Simulation summary

Formula	Space group	System	Theory	Remark	Result	experiment
MoAlGe	F222, no. 22	-	r²SCAN	-	volume 15.0 A^3/atom	-
Li₂Mn₂Si₄O₁₁(010)	P1̄, no. 2	-	r2SCAN+U	-	surface energy σ 0.94 J/m^2	-
ScPdZn	P6̄2m, no. 189	-	r²SCAN	-	E_form -0.71 eV atom⁻¹	-
La₁₇Sc₆WO₃₆	P1, no. 1	-	HSE	the magnetic order is undecided	magnetic moment per atom 0.05 Bohr magnetons per atom	-
TbBiV₂O₈(100)	I4̄m2, no. 119	-	the study of adsorption in HSE06 (starting from r2SCAN's structures)	-	OH adsorption energy (HSE06) 2.34 eV	-
ZrNi2Si2	I4/mmm	(103) surface	r²SCAN	on (103), N next to Zr, H to Ni and Zr	activation barrier E_a for NH₃(ads) dissociation calculated with the r2SCAN functional 1.32 eV; activation barrier E_a for dissociative adsorption of NH₃(g) calculated with the r2SCAN functional 0.20 eV; E_TS for NH₃ dissociation in r2SCAN 0.203 eV	-
BaMgF₄ (barium magnesium fluoride)	Cmc2₁, no. 36	-	a hybrid's calculation of manganese's light (HSE06 ΔSCF on r2SCAN+U's structure, scaled to measurement)	-	photon energy of Mn(II) emission 2.114 eV	-
BaThN2	P63/mmc	-	DD-RSH-CAM with spin-orbit coupling	-	calculated E_g^dir − E_g (DD-RSH-CAM) 0.04 eV	-
Ag₂ZnSiTe₄	I4̄2m, no. 121	-	HSE	-	calculated minimum direct band gap 0.96 eV	-
Pd3Cu2	P4/mmm	-	r²SCAN	-	calculated density 10.90 g/cc; decomposition energy (negative if stable) 12 meV per atom; cohesive energy 4.10 eV atom⁻¹; electronic density of states at the Fermi level N(E_F) 0.88 per eV per atom	-
ScMgMo	P4/nmm, no. 129	-	DFT-LDA	-	G-modulus 48 GPa; Young's modulus E 119 GPa	-
Na₂ReO₃	P6₃/mcm, no. 193	-	r²SCAN	-	calculated density 5.76 g/cc; decomposition energy (negative if stable) -51 meV per atom; cohesive energy 4.88 eV atom⁻¹	-
Mg3BN3	P63/mmc	interstitial Cl	r²SCAN	-	V(host + one Cl atom) − V(host) 10.3 Å3; change in total magnetization of the cell upon insertion of one Cl atom 0.99 μB	-
NbP (niobium phosphide)	P6̄m2, no. 187	(101̄0) facet	r²SCAN	on the Nb side of (10−10), next to Nb	activation barrier E_a for dissociative adsorption of CH₄(g) calculated with the r2SCAN functional 0.06 eV; activation barrier E_a for CH₄(ads) dissociation calculated with the r2SCAN functional 0.33 eV; E_TS for CH₄ dissociation in r2SCAN 0.06 eV; adsorption energy ΔE_ads of CH₄ dissociated into neighboring fragments, calculated with r2SCAN -1.26 eV	-
La₃AlSe₆	Cmc2₁, no. 36	-	r²SCAN	-	volume 29.6 A^3/atom	-
InB3O6	Ibam	-	the study of doping limits (r2SCAN, against HSE06's band edges)	-	n-type doping limit below the CBM -0.04 eV	-
A15 V₃Pd	-	-	r²SCAN	-	G-modulus 92 GPa; Young's modulus E 235 GPa	-
Dy₂MgSi₂(210)	P4/mbm, no. 127	-	r²SCAN	-	surface energy σ 1.50 J/m^2	-
delta′-niobium mononitride	-	-	r²SCAN	-	calculated density 8.33 g/cc; decomposition energy (negative if stable) 27 meV per atom; cohesive energy 6.91 eV atom⁻¹; electronic density of states at the Fermi level N(E_F) 0.17 per eV per atom	NbN (NaCl type, Fm-3m): density 8.4 g/cm³; NbN (phase not stated): cohesive energy 347 kcal/mol, or 7.52 eV per atom
Ge₂N₃H(110)	Cmc2₁, no. 36	-	r²SCAN	-	ionisation energy 6.51 eV	-
CaRhGe₃	I4mm, no. 107	-	r²SCAN	-	E_form -0.56 eV atom⁻¹	-
Zr₂Tc₃Si₄	C2/c, no. 15	-	r²SCAN	-	calculated density 7.17 g/cc; decomposition energy (negative if stable) -2 meV per atom; cohesive energy 6.24 eV atom⁻¹; electronic density of states at the Fermi level N(E_F) 0.45 per eV per atom	-
Mg7Si8O22(O2)	C2/m	(010) surface	r²SCAN	-	surface energy σ 1.15 J/m^2	-
Cu₃Cd₂O₅	Cmmm, no. 65	-	r²SCAN	-	calculated minimum direct band gap 1.06 eV	-
Hf₂Fe₃Ir(101̄0)	P6₃/mmc, no. 194	-	r²SCAN	-	adsorption energy of the undissociated H₂O molecule with the r²SCAN meta-GGA -1.04 eV	-
HgCdAsCl	Pmma, no. 51	-	r2SCAN+rVV10	-	B_0 28 GPa	-
Pb8Zr5Ti3O24	Pm	Ni on Zr's site	the study of a defect (r2SCAN, against HSE06's band edges)	-	energy of formation of the defect with the Fermi energy at the gap centre, in the growth limit that favours it -0.09 eV	-
CdInAsS	R3m, no. 160	-	r²SCAN	-	calculated E_gap 0.53 eV	-
Mg₂CdZn₂Te₅	I4̄m2, no. 119	Cu_Mg defect	the study of a defect (r2SCAN+rVV10, against HSE06's band edges, with one trapped carrier's self-interaction removed)	-	energy of formation of the defect with the Fermi energy at the gap centre, in the growth limit that favours it 0.17 eV; ΔH_f of the defect at E_F = E_VBM + E_g/2 on its energetically preferred site, in its most favorable growth limit 0.17 eV	-
Mg₂CdZnO₄	I4̄2m, no. 121	-	diffusion Monte Carlo on cohesion (with LDA's fixed nodes)	-	cohesive energy E_coh from diffusion quantum Monte Carlo 4.23 eV atom⁻¹	-
HfPdGe	P2₁/m, no. 11	-	r²SCAN	−2.76 eV and −2.85 eV on other faces	fluorine adsorption energy calculated with the r²SCAN functional -2.648 eV	-
Ba2Ga2O5	Pbca	-	r²SCAN	-	magnetic moment per atom 0.00 Bohr magnetons per atom	-